Simulation summary

formula; space group; system; experimental value; theory; remark; result
InAl4AsSb2P2; Imm2; -; -; PET-OMat-S (machine-learned potential); -; bulk modulus B0 59 GPa
NbWB; Cmcm; -; -; BEEF-vdW; doubtful: it includes the strain energy of another functional's geometry; enthalpy of formation -0.5 eV per atom
Ga8P2As5Sb; Pm; Zn substituting for Ga (site 5 of 8), 1 in 16; -; PBEsol; -; substitution energy E_sub 0.5 eV
Ti2IrRhNi2Al2; P-4m2, #115; Hf_Ti, 1 in 8; -; r2SCAN+SOC; doubtful: it includes the strain energy of another functional's geometry; substitution energy E_sub 0.1 eV
Sr4Hf3ZrO12; P-1, #2; N_O (site 6 of 6), 1 in 24; -; r2SCAN+D3(BJ); doubtful: it includes the strain energy of another functional's geometry; substitution energy E_sub 5.6 eV
Pu2O3; P-3m1, #164; -; -; r2SCAN; doubtful; "average DOS within approximately ±0.4 eV of the Fermi level 0.807 states/eV per atom; spin polarization near the Fermi level 100 %"
SnS2; R-3m, #166; two-dimensional (2D) nanosheet, 3 layers; SnS2 (P-3m1): ionisation energy 6.44 eV (single crystal, 300 K, slight surface contamination, possible band bending, XPS); PBEsol+D3(BJ); -; valence band maximum below the vacuum level 6.7 eV
LiNa2F4; Fd-3m; In substituting for Na, 12.5% In; -; r2SCAN; -; average DOS within approximately ±0.4 eV of the Fermi level 1.182 states/eV per atom
MnFe4PtNi4; P4mm, #99; (110) surface plane, 7.2 Å film; -; PBEsol; -; workfunction 4.8 eV
NaAgIn2Te4; I-42m, #121; -; -; PBEsol; -; volume per atom 35 Å^3/atom
HoRu2Si2; I4/mmm, #139; (100) surface plane, 4.1 Å film; -; PBEsol; -; "mean nearest-neighbour distance 2.459 Å; height difference between the highest and lowest nuclei in the film 2.212 Å; minimum interatomic distance 2.334 Å"
ScSbS3; C2/m, #12; -; -; HSE06+D3(BJ); -; hole effective mass mh* harmonically averaged over directions 0.616 m0
MgSc5Ni4; P4/mmm, #123; -; -; MACE-MPA-0 (machine-learned potential); -; lowest zone-centre optic mode frequency (negative when imaginary) 53.53 1/cm
VTe4; P4/mcc; (100) surface, 19.1 Å film; -; PET-MAD-S 1.6 (machine-learned potential); doubtful: the cells may differ in a second way, such as a distortion that only some of them made, so their differences needn't come from the stated change; surface energy 0.0 J/m^2
Ti8Al2CN3O2; Cm; -; -; r2SCAN; -; "average DOS within approximately ±0.4 eV of the Fermi level 0.392 states/eV per atom; mixing enthalpy with respect to P-6m2 Ti4AlC2O and P-6m2 Ti4AlN2O -13.17 meV atom⁻¹"
PdNi; C2/m, #12; (001) surface plane, 8.6 Å film; -; r2SCAN; -; workfunction 4.7 eV
Co5Pt2; C2/m, #12; -; -; PBEsol; -; "average DOS within approximately ±0.2 eV of the Fermi level 1.010 states/eV per atom; spin polarization near the Fermi level -68.01 %; G_Hill 106.0 GPa; Hill-averaged Young's modulus 278.4 GPa; maximum spin magnetic moment on a single atom 1.766 μB; νH 0.313"
YAlN2; Pna21, #33; (010) surface plane, 10.5 Å film; -; HSE06; -; theoretical direct band gap 3.012 eV
InSbSe3; -; two-dimensional (2D) nanosheet; -; PBEsol; -; valence band maximum below the vacuum level 5.2 eV
Cd2MgZn3S6; Pm, #6; -; -; B3PW91; doubtful: it includes the strain energy of another functional's geometry; mixing enthalpy with respect to R3m CdZn2S3 and R3m CdMg2S3 2.807 meV atom⁻¹
InAl4N2P3; R3m, #160; -; -; SG4; doubtful: it includes the strain energy of another functional's geometry; enthalpy of formation -0.4 eV per atom
ThSiSe; I4/mmm, #139; -; -; HSE12; doubtful; average DOS within approximately ±0.4 eV of the Fermi level 0.096 states/eV per atom
RbBe2F5; C2, #5; -; -; PBEsol; -; "G_Hill 13.33 GPa; Hill-averaged Young's modulus 32.02 GPa; νH 0.201"
NiC2N2S2; C2/m, #12; -; a = 10.476, b = 3.628, c = 6.165 Å (single crystal, single-crystal X-ray diffraction, on the paper's own axes); r2SCAN+rVV10; -; "cell parameter a 10.39 Å; b lattice parameter 3.603 Å; lattice parameter c 6.044 Å; density 2.666 g/cc; mean nearest-neighbour distance 1.414 Å; ∠(a, c) of the conventional cell 105.7 °"
Ti2NiAu; P4mm, #99; (110) surface plane, 11.1 Å film; -; r2SCAN; -; theoretical energy band gap 0.0 eV
Zr2PdAl; P4/mmm, #123; -; -; r2SCAN+rVV10; -; average DOS within approximately ±0.4 eV of the Fermi level 0.708 states/eV per atom
NbPt2; Immm; Bi substituting for Nb, 1 in 9; -; HSE06; -; average DOS within approximately ±0.4 eV of the Fermi level 0.444 states/eV per atom
ilmenite-type MgGeO3; R-3, #148; Zn_Ge, 1 in 8; undoped MgGeO3 (Pbca): optical gap 5.68 eV (polycrystal, 295 K, diffuse reflectance); CAM-B3LYP; -; "theoretical widest band gap in the vicinity of the Fermi level 4.656 eV; theoretical energy gap between occupied and unoccupied states 4.004 eV; cell spin magnetic moment 2 μB; maximum spin magnetic moment on a single atom 0.281 μB"
ScSbSe2Te; Cm, #8; two-dimensional (2D) nanosheet, 1 layer; -; r2SCAN+D3(BJ); -; energy of cleavage 0.3 J/m^2
ordered Zr0.25Ti0.75Se2; -; neutral V_Se (next to 2 Ti and 1 Zr) in a sheet, 36-atom cell; -; PBEsol; doubtful: the moment doesn't fit the electron count, so bands are partly filled on this k-mesh; "cell spin magnetic moment 0.503 μB; maximum spin magnetic moment on a single atom 0.098 μB"
Li3ClI2; Imm2, #44; -; -; HSE12s; -; theoretical direct band gap 5.258 eV
WSeTe; Pmmn, #59; Bi_Se, 1 in 8; -; HSE06; doubtful: it includes the strain energy of another functional's geometry; substitution energy E_sub 2.5 eV